DFT results

Q: What does r²SCAN give for KYCu$_2$O$_4$ in P4/mmm?
A: The mean atomic volume is 13 A^3/atom.

Q: What does HSE give for Pb2ZrTiO6 in Pmm2?
A: The mean atomic volume is 14 A^3/atom.

Q: What does r²SCAN give for VPdAs in P4/nmm?
A: The mean atomic volume is 16 A^3/atom.

Q: What does GGA-PBE give for RbMg$_4$Bi$_3$ in P4/mmm?
A: The mean atomic volume is 34 A^3/atom.

Task: estimate the r2SCAN+rVV10 result for Cd$_3$MnTe$_4$ in Pmn2$_1$.
Answer: mean atomic volume 34 A^3/atom

Q: What does GGA-PBE give for Cs2MnCl4 in I4/mmm?
A: The mean atomic volume is 33 A^3/atom.

Measurements on NaBeAs (P63/mmc) find a volume of 18.85 Å³/atom (diffraction).
Task: estimate the HSEsol result for NaBeAs in P$\bar{6}$m2.
Answer: mean atomic volume 19 A^3/atom

Q: What does GGA-PBE give for CsK4FeO4 in I-4?
A: The mean atomic volume is 29 A^3/atom.

Experiment gives KHSO4 (Pbca) a volume of 13.95 Å³/atom (diffraction).
Q: What does r²SCAN give for potassium bisulfate in Pna2$_1$?
A: The mean atomic volume is 13 A^3/atom.

Task: estimate the r²SCAN result for K$_3$W$_4$O$_{13}$ in I4/mmm.
Answer: mean atomic volume 13 A^3/atom

In the lab, Li2ReO3 (R3c) shows a volume of 8.79 Å³/atom (diffraction).
Q: What does r²SCAN give for Li2ReO3 in R-3c?
A: The mean atomic volume is 9 A^3/atom.

Task: estimate the r²SCAN result for CsScO2 in C2/c.
Answer: mean atomic volume 30 A^3/atom

Q: What does r2SCAN+rVV10 give for TlSbO$_4$ in Cmmm?
A: The mean atomic volume is 13 A^3/atom.

Task: estimate the r²SCAN result for Nb2V4BeAl in P4/mmm.
Answer: mean atomic volume 15 A^3/atom

Q: What does r2SCAN+rVV10 give for cesium cadmium triiodide in P$\bar{1}$?
A: The mean atomic volume is 42 A^3/atom.

Q: What does r²SCAN give for KMo$_2$As$_2$ in I4/mmm?
A: The mean atomic volume is 22 A^3/atom.

Q: What does r²SCAN give for ScCr$_6$Ge$_6$ in Amm2?
A: The mean atomic volume is 15 A^3/atom.

Task: estimate the r²SCAN result for Fe$_2$Co in P4/nmm.
Answer: mean atomic volume 11 A^3/atom

Q: What does r2SCAN+U give for BaCaMn2O6 in P-62c?
A: The mean atomic volume is 12 A^3/atom.

In the lab, KZnSb (P63/mmc) shows a volume of 31.24 Å³/atom (diffraction).
Q: What does HSE give for KZnSb in P$\bar{6}$m2?
A: The mean atomic volume is 32 A^3/atom.

Q: What does r²SCAN give for CeIrAl$_4$Si$_2$ in P4/mmm?
A: The mean atomic volume is 18 A^3/atom.

Task: estimate the r2SCAN+rVV10 result for Li$_3$LuI$_6$ in C2.
Answer: mean atomic volume 32 A^3/atom

Task: estimate the r²SCAN result for K2P4O11 in C2.
Answer: mean atomic volume 17 A^3/atom

Task: estimate the r²SCAN result for LiCu$_3$HfSe$_4$ in P$\bar{4}$3m.
Answer: mean atomic volume 22 A^3/atom